Computed values

## Ru2Co3Au3 in P4mm, +2% [100] uniaxial strain
DFT (PBEsol) results
lattice parameter c: 7.319 Å
ρ_calc: 14.53 g cm⁻³
mean nearest-neighbour (NN) spacing: 2.547 Å
shortest Co–X distance (X in the first shell): 2.441 Å
longest Co–neighbour distance in the first coordination sphere: 2.793 Å
average lateral strain: -0.777 %

## Sr2TiRuO6 in P4/mmm, +1.2% biaxial strain in the (100) plane
r2SCAN meta-GGA results
lattice parameter c: 7.961 Å
ρ_calc: 5.667 g cm⁻³
mean nearest-neighbour (NN) spacing: 2.122 Å
shortest Sr–X distance (X in the first shell): 2.766 Å
longest Sr–neighbour distance in the first coordination sphere: 2.830 Å
out-of-plane strain normal to (100): -0.642 %

## In3GaO6 in R3, -0.8% biaxial strain in the (10-10) plane
DFT (PBEsol) results
lattice parameter c: 14.12 Å
ρ_calc: 7.154 g cm⁻³
mean nearest-neighbour (NN) spacing: 2.042 Å
shortest In–X distance (X in the first shell): 2.100 Å
longest In–neighbour distance in the first coordination sphere: 2.284 Å
out-of-plane strain normal to (10-10): 0.740 %

## NaBiO2 in P4mm
DFT (PBE) results
remark: doubtful
lattice parameter c: 3.922 Å

## NbW2Ge3Si3 in I4mm, +1% biaxial strain in the (100) plane
r2SCAN meta-GGA results
lattice parameter c: 24.59 Å
ρ_calc: 9.529 g cm⁻³
mean nearest-neighbour (NN) spacing: 2.664 Å
shortest W–X distance (X in the first shell): 2.652 Å
longest W–neighbour distance in the first coordination sphere: 2.789 Å
out-of-plane strain normal to (100): -0.827 %

## CdZnSSe in P3m1
DFT (PBEsol) results
remark: doubtful
lattice parameter c: 13.37 Å

## Sr2HfRuO6 in I4/m, (100)-plane biaxial strain: -1%
DFT (PBE) results
lattice parameter c: 8.050 Å
ρ_calc: 7.041 g cm⁻³
mean nearest-neighbour (NN) spacing: 2.125 Å
shortest Sr–X distance (X in the first shell): 2.634 Å
longest Sr–neighbour distance in the first coordination sphere: 3.067 Å
out-of-plane strain normal to (100): 0.850 %

## Pb2ZrSnO6 in P4mm, (100)-plane biaxial strain: -2.25%
DFT (PBEsol) results
lattice parameter c: 8.107 Å
ρ_calc: 8.752 g cm⁻³
mean nearest-neighbour (NN) spacing: 2.124 Å
shortest Zr–X distance (X in the first shell): 1.984 Å
longest Zr–neighbour distance in the first coordination sphere: 2.119 Å
out-of-plane strain normal to (100): 1.564 %

## Sr2HfSnO6 in P4/m, +0.8% [100] uniaxial strain
DFT (PBE) results
lattice parameter c: 4.172 Å
ρ_calc: 6.772 g cm⁻³
mean nearest-neighbour (NN) spacing: 2.195 Å
shortest Sn–X distance (X in the first shell): 2.073 Å
longest Sn–neighbour distance in the first coordination sphere: 2.086 Å
average lateral strain: -0.195 %

## RhCoAl2 in P4/mmm, +0.75% uniaxial strain along [100]
DFT (PBE) results
lattice parameter c: 2.938 Å
ρ_calc: 7.056 g cm⁻³
mean nearest-neighbour (NN) spacing: 2.538 Å
shortest Al–X distance (X in the first shell): 2.538 Å
longest Al–neighbour distance in the first coordination sphere: 2.553 Å
average lateral strain: -0.188 %

## Sn2GeSiO8 in I-4, (100)-plane biaxial strain: +0.75%
DFT (PBEsol) results
lattice parameter c: 10.78 Å
ρ_calc: 6.345 g cm⁻³
mean nearest-neighbour (NN) spacing: 1.788 Å
shortest Sn–X distance (X in the first shell): 2.065 Å
longest Sn–neighbour distance in the first coordination sphere: 2.280 Å
out-of-plane strain normal to (100): -0.702 %

## Ta4Ru2C3N3 in P-62m, -3% biaxial strain in the (10-10) plane
DFT (PBEsol) results
lattice parameter c: 5.508 Å
ρ_calc: 13.71 g cm⁻³
mean nearest-neighbour (NN) spacing: 2.136 Å
shortest N–X distance (X in the first shell): 2.129 Å
longest N–neighbour distance in the first coordination sphere: 2.262 Å
out-of-plane strain normal to (10-10): 2.313 %

## TiMoCN in P3m1, (10-10)-plane biaxial strain: -2.4%
DFT (PBEsol) results
lattice parameter c: 10.71 Å
ρ_calc: 7.278 g cm⁻³
mean nearest-neighbour (NN) spacing: 2.113 Å
shortest N–X distance (X in the first shell): 2.127 Å
longest N–neighbour distance in the first coordination sphere: 2.194 Å
out-of-plane strain normal to (10-10): 1.469 %

## SrCuNiAs2 in I-4m2, -1.5% [100] uniaxial strain
DFT (PBEsol) results
lattice parameter c: 10.49 Å
ρ_calc: 6.807 g cm⁻³
mean nearest-neighbour (NN) spacing: 2.549 Å
shortest As–X distance (X in the first shell): 2.383 Å
longest As–neighbour distance in the first coordination sphere: 2.399 Å
average lateral strain: 0.710 %

## 10H-ZnS in P63mc, (10-10)-plane biaxial strain: -0.8%
DFT (PBEsol) results
lattice parameter c: 30.70 Å
ρ_calc: 4.246 g cm⁻³
mean nearest-neighbour (NN) spacing: 2.311 Å
shortest Zn–X distance (X in the first shell): 2.309 Å
longest Zn–neighbour distance in the first coordination sphere: 2.319 Å
out-of-plane strain normal to (10-10): 0.693 %
experiment: unstrained ZnS (phase not stated): density 4.04 g/cm³; unstrained ZnS (wurtzite 10H, P63mc): a = 3.824, c = 31.2 Å

## kesterite Cu2ZnSnSe4 in I-4, +2% biaxial strain in the (100) plane
DFT (PBEsol) results
lattice parameter c: 11.55 Å
ρ_calc: 5.652 g cm⁻³
mean nearest-neighbour (NN) spacing: 2.435 Å
shortest Sn–X distance (X in the first shell): 2.598 Å
longest Sn–neighbour distance in the first coordination sphere: 2.598 Å
out-of-plane strain normal to (100): -2.609 %
experiment: unstrained Cu2ZnSnSe4 (I-4): a = 5.685, c = 11.329 Å; unstrained Cu2ZnSnSe4 (tetragonal, I-4): density 5.68 g/cm³ (experimental)